Simulation summary

Compound; Symmetry; Case; Functional; Volume [Å³ per atom]; experiment
Sr2HfZrO6; P4/mmm; -; GGA-PBE; 14.4; -
SiGe3C4; P-43m; -3% biaxial strain in the (111) plane; LDA; 10.8; -
orthorhombic MnCoPdNi; No. 25; biaxial ε∥ = +2.25%, (100) plane; MACE-MPA-0 (machine-learned potential); 13.3; -
monoclinic TaNb₃Se₆; No. 6; biaxial ε∥ = -1%, (001) plane; PET-OMat-S (machine-learned potential); 20.6; -
willemite-II Si₃N₄; No. 220; biaxial ε∥ = +1.5%, (111) plane; BLYP; 10.3; unstrained Si3N4 (P63/m): volume 10.42 Å³/atom (diffraction)
tetragonal La₇Co₄Ni₁₂; No. 121; -; GGA-PBE; 16.8; -
rhombohedral MgZnSn₂O₆; No. 146; -; rigid-ion Morse (force field); 11.3; -
α-LiAlO₂; -; biaxial ε∥ = +2%, (0001) plane; r2SCAN+D4; 8.2; unstrained LiAlO2 (P41212): volume 10.52 Å³/atom (diffraction)
spinel Mg₂SiO₄; -; biaxial ε∥ = -1%, (001) plane; PET-OMat-S (machine-learned potential); 9.5; unstrained Mg2SiO4 (Fd-3m): volume 9.36 Å³/atom (diffraction)
monoclinic Sn₂Si₃; No. 8; -; SevenNet-0 (machine-learned potential); 25.9; -
orthorhombic TiSi; No. 65; uniaxially strained by -3.6% along [001]; GGA-PBEsol; 14.0; -
monoclinic Pb₄SSeTe₂; No. 6; -; PET-OMAD-S (machine-learned potential); 31.9; -
monoclinic WTi₃Si₄; No. 6; -; GGA-PBE; 14.6; -
rhombohedral Hf₄TiN₅; No. 166; -; GGA-PBEsol; 11.0; -
BaAl4; I4/mmm; -3% biaxial strain in the (100) plane; PET-MAD-S 1.6 (machine-learned potential); 22.6; -
alpha-CsSnI3; Pm-3m; -1.6% uniaxial strain along [001]; GGA-PBE; 50.1; unstrained CsSnI3 (Pnma): volume 43.59 Å³/atom (300 K, diffraction)
4H-Ge; -; -; GFN1-xTB (tight binding); 24.4; Ge (Fd-3m): volume 22.64 Å³/atom (298 K, diffraction)
WTi3O8; P2/m; -; vdW-DF-cx; 10.7; -
double perovskite LiLa₂RuO₆; -; -; GGA-PBE; 12.7; volume 12.20 Å³/atom (diffraction)
beta-WB; Cmcm; -; MACE-MPA-0 (machine-learned potential); 10.4; WB (I41/amd): volume 10.27 Å³/atom (diffraction)
IrTe2; P-3m1; -; PBE+D3(BJ); 23.7; IrTe2 (C2): volume 23.77 Å³/atom (100 K, diffraction)
rhombohedral GaInO₃; No. 155; -; r²SCAN; 11.2; GaInO3 (P63/mmc): volume 11.42 Å³/atom (diffraction)
cubic TiNbCl₆; No. 225; pressurized to 1 GPa; GGA-PBEsol; 26.5; -
Zn6S2Se3Te; Cm; -3.6% uniaxial strain along [010]; PET-OMat-S (machine-learned potential); 22.9; -
rhombohedral K₄AsF; No. 166; -; GGA-PBE; 31.9; -
beta-MnB; -; uniaxially strained by -1% along [100]; GGA-PBE; 8.3; unstrained MnB (Pnma): volume 8.58 Å³/atom (diffraction)
cubic perovskite PbHfO₃; -; pressurized to 6 GPa; GGA-PBE; 13.8; PbHfO3 (Pbam) at ambient pressure: volume 13.97 Å³/atom (diffraction)
InGa3Sb2N6; P3m1; -; GGA-PBEsol; 13.8; -
fcc Cu; -; -; LDA; 10.9; volume 11.83 Å³/atom (diffraction)
hexagonal Tb₂Co₇B₃; No. 191; -; GGA-PBE; 11.6; -
trigonal Al₂PAs; No. 156; biaxial ε∥ = +2.4%, (0001) plane; r2SCAN+D3(BJ); 22.3; -
tetragonal AlInN₂; No. 115; -; MACE-MPA-0 (machine-learned potential); 12.9; -